DFT results

Task: estimate the r²SCAN result for CuMgO2 (C2/m, monoclinic).
Answer: net magnetic moment 0.0 μB/atom

Task: estimate the r2SCAN+rVV10 result for rhombohedral PbSbTe$_{3}$ (#160).
Answer: net magnetic moment 0.0 μB/atom

Task: estimate the r²SCAN result for tetragonal MnCo$_{3}$Ga$_{4}$ (#123).
Answer: net magnetic moment 0.3 μB/atom

Q: What does r²SCAN give for orthorhombic Zr$_{4}$FeN$_{2}$ (#63)?
A: The net magnetic moment is 0.0 μB/atom.

Task: estimate the r2SCAN+rVV10 result for KCuS (Pnma).
Answer: net magnetic moment 0.0 μB/atom

Task: estimate the r2SCAN+rVV10 result for In3GaO6 (Ia-3).
Answer: net magnetic moment 0.0 μB/atom

Task: estimate the r²SCAN result for Sc3Sb2Se (C2/m).
Answer: net magnetic moment 0.0 μB/atom

Task: estimate the r²SCAN result for SrNbO3 (Pnma).
Answer: net magnetic moment 0.0 μB/atom

Task: estimate the r2SCAN+U result for BaNiO2 (Cmcm).
Answer: net magnetic moment 0.0 μB/atom

Task: estimate the r2SCAN+U result for triclinic Zn$_{2}$Cr$_{5}$(PO$_{4}$)$_{6}$ (#2).
Answer: net magnetic moment 0.0 μB/atom

Q: What does r²SCAN give for orthorhombic K$_{3}$Au$_{7}$ (#65)?
A: The net magnetic moment is 0.0 μB/atom.

Task: estimate the r2SCAN+rVV10 result for tetragonal CuBe$_{2}$GaSe$_{4}$ (#121).
Answer: net magnetic moment 0.0 μB/atom

Q: What does r²SCAN give for monoclinic Ba$_{6}$Pt$_{2}$Zn (#12) (remark: the magnetic order is undecided)?
A: The net magnetic moment is 0.1 μB/atom.

Task: estimate the r²SCAN result for orthorhombic La$_{3}$SbN$_{2}$ (#59).
Answer: net magnetic moment 0.0 μB/atom

Task: estimate the r2SCAN+U+rVV10 result for tetragonal CaCu$_{2}$O$_{4}$ (#88).
Answer: net magnetic moment 0.0 μB/atom

Task: estimate the rev-vdW-DF2 result for orthorhombic YSI (#59).
Answer: net magnetic moment 0.0 μB/atom

Q: What does r²SCAN give for monoclinic Cu$_{2}$MgSiTeSe$_{3}$ (#8)?
A: The net magnetic moment is 0.0 μB/atom.

Q: What does HSE06 give for rutile-type ZrO$_{2}$ (#136)?
A: The net magnetic moment is 0.0 μB/atom.

Task: estimate the r2SCANh result for orthorhombic Ba$_{2}$Nb$_{2}$TeO$_{10}$ (#61).
Answer: net magnetic moment 0.0 μB/atom

Q: What does r²SCAN give for tetragonal RbSrNb$_{2}$O$_{6}$ (#123)?
A: The net magnetic moment is 0.0 μB/atom.

Task: estimate the r²SCAN result for monoclinic Hg$_{2}$Ge$_{2}$AsP$_{3}$ (#5).
Answer: net magnetic moment 0.0 μB/atom

Q: What does r²SCAN give for orthorhombic SrGe$_{2}$O$_{5}$ (#55)?
A: The net magnetic moment is 0.0 μB/atom.

Q: What does PBEsol give for SmCo3B2 (P6/mmm) (remark: 4f moments left out)?
A: The net magnetic moment is 0.0 μB/atom.
Measurements on it find a saturation moment per atom of 0.03 μB (powder, 4.2 K, magnetization in fields to 5 T).

Q: What does HSE06 give for SrCa3Sn4O12 (Pm)?
A: The net magnetic moment is 0.0 μB/atom.

Q: What does r²SCAN give for Y4NiMnCr2O12 (P-1)?
A: The net magnetic moment is 0.2 μB/atom.

Q: What does r²SCAN give for BaHg2Bi (Pnma)?
A: The net magnetic moment is 0.0 μB/atom.

Task: estimate the r²SCAN result for tetragonal Cu$_{2}$BeSnTe$_{4}$ (#121).
Answer: net magnetic moment 0.0 μB/atom

Q: What does r²SCAN give for trigonal MgBe$_{2}$As$_{2}$ (#164)?
A: The net magnetic moment is 0.0 μB/atom.

Task: estimate the r²SCAN result for orthorhombic Sr$_{4}$GaON$_{3}$ (#61).
Answer: net magnetic moment 0.0 μB/atom

Q: What does r2SCAN+rVV10 give for orthorhombic LiSr$_{2}$AlGe$_{2}$ (#72)?
A: The net magnetic moment is 0.0 μB/atom.

Q: What does r²SCAN give for monoclinic Ag$_{2}$MnSiSe$_{4}$ (#7)?
A: The net magnetic moment is 0.0 μB/atom.

Q: What does r²SCAN give for orthorhombic In$_{5}$As$_{3}$S$_{3}$ (#25)?
A: The net magnetic moment is 0.0 μB/atom.